Task: estimate the LDA (VWN) result for TaTi5C4Si2 (space group P-3m1).
Answer: computed bandgap energy 0.0 eV

Task: estimate the rev-vdW-DF2 result for AlB2-type NbB2 (+1% [0001] uniaxial strain).
Answer: computed bandgap energy 0.0 eV
Measurements on unstrained NbB2 (P6/mmm) find a band gap of 0 eV (a metal, no gap).

Q: What does HSE06 give for zinc blende CuCl (+2% [001] uniaxial strain)?
A: The computed bandgap energy is 2.4 eV.
Experiment gives unstrained CuCl (F-43m) a band gap of 3.5 eV (direct, approximate).

Task: estimate the r²SCAN result for Re2AuGa (space group P4/mmm).
Answer: computed bandgap energy 0.0 eV

Q: What does PBE give for HfZr3Ti2N6 (space group Amm2) (ε_biax = -1.5% in the (001) plane)?
A: The computed bandgap energy is 0.0 eV.

Task: estimate the LDA result for double perovskite Cs2KInF6 (under +3% shear between [110] and [001]).
Answer: computed bandgap energy 5.7 eV

Task: estimate the GFN1-xTB (tight binding) result for rutile TiO2 (-2.4% [001] uniaxial strain).
Answer: computed bandgap energy 1.5 eV
Measurements on unstrained TiO2 (rutile, P42/mnm) find a band gap of 3.0 eV (bulk).

Q: What does PBEsol0 give for MgZn5O6 (space group P-3m1) (-3% uniaxial strain along [11-20])?
A: The computed bandgap energy is 3.4 eV.

Task: estimate the r²SCAN result for VWSi4 (space group C2/m) (+3% [010] uniaxial strain).
Answer: computed bandgap energy 0.0 eV

Task: estimate the PBE result for NiAgAl2 (space group R3m) (ε_biax = +1.5% in the (0001) plane).
Answer: computed bandgap energy 0.0 eV

Task: estimate the HSE06 result for a sheet of AlBSb2.
Answer: computed bandgap energy 1.3 eV

Task: estimate the GW (G0W0@PBE) result for MgZnO2 (space group P3m1) (-1.5% biaxial strain in the (0001) plane).
Answer: computed bandgap energy 3.6 eV
Measurements on Mg0.5Zn0.5O (alloy) find a band gap of 4.5 eV (film).

Q: What does HSE06 give for Sr3ZrHf2O9 (space group P4/mmm)?
A: The computed bandgap energy is 5.1 eV.

Task: estimate the PBE result for SrPbTiSnO6 (space group Pmm2).
Answer: computed bandgap energy 2.8 eV

Task: estimate the PBEsol result for MgPb2S3 (space group Pmn21).
Answer: computed bandgap energy 0.9 eV

Task: estimate the r²SCAN result for LuZnTlC2 (space group P-4m2).
Answer: computed bandgap energy 0.0 eV

Q: What does PBEsol give for Ta2Nb4AsP5 (space group Cm) (-2% [010] uniaxial strain)?
A: The computed bandgap energy is 0.0 eV.

Task: estimate the r²SCAN+D3(BJ) result for ZnSnN2 (space group P-6m2).
Answer: computed bandgap energy 0.0 eV

Task: estimate the HSE06@PBE result for LiAgIn2Te4 (space group I-4).
Answer: computed bandgap energy 1.6 eV

Task: estimate the PBE result for SrBiFeMnO6 (space group R3) (-3% [0001] uniaxial strain).
Answer: computed bandgap energy 0.2 eV

Task: estimate the GFN1-xTB (tight binding) result for SnSi3Ge4 (space group I-42m) (remark: doubtful: the gap is so narrow that the bands may be crossed or inverted).
Answer: computed bandgap energy 0.1 eV

Task: estimate the HSEsol result for HfGeO4 (space group Cmmm) (on the lattice of TiGeO4).
Answer: computed bandgap energy 3.6 eV

Q: What does PBE0 give for CuInF4 (space group C2/m) (ε_biax = -0.8% in the (001) plane) (remark: doubtful: the step to a band edge, which was taken from another method's bands, may not hold here)?
A: The computed bandgap energy is 1.3 eV.

Task: estimate the B3LYP result for BaCaTi2O6 (space group Fm-3m).
Answer: computed bandgap energy 3.7 eV

Task: estimate the GW (G0W0@PBE) result for WO3 (space group Pm-3m) (ε_biax = +0.8% in the (110) plane).
Answer: computed bandgap energy 1.1 eV
When unstrained WO3 (phase not stated) is measured, the band gap is 2.6 eV (direct).

Task: estimate the LDA result for CdZnW2O8 (space group P2) (+3% [010] uniaxial strain).
Answer: computed bandgap energy 2.8 eV

Q: What does PBE0 give for W3MoS4Te4 (space group P3m1) (ε_biax = -1% in the (0001) plane) (remark: doubtful: the step to a band edge, which was taken from another method's bands, may not hold here)?
A: The computed bandgap energy is 0.9 eV.

Q: What does HSE06 give for a sheet of In2TeSe (biaxial in-plane strain ε = +3%)?
A: The computed bandgap energy is 1.7 eV.

Task: estimate the PBE+D3(BJ) result for Ge2CO6 (space group C2) (ε_biax = +1.6% in the (001) plane).
Answer: computed bandgap energy 3.7 eV

Task: estimate the revTPSS result for GaAl3O6 (space group R3).
Answer: computed bandgap energy 4.9 eV
Experiment gives GaAl3O6 (alloy, R-3c) a band gap of 7.88 eV (film, XPS energy-loss onset).

Q: What does HSE06 give for TaVO5 (space group P2/m) (external pressure of 5 GPa)?
A: The computed bandgap energy is 1.6 eV.

Q: What does PW91 give for Nb3V3SnGe (space group Pmm2)?
A: The computed bandgap energy is 0.0 eV.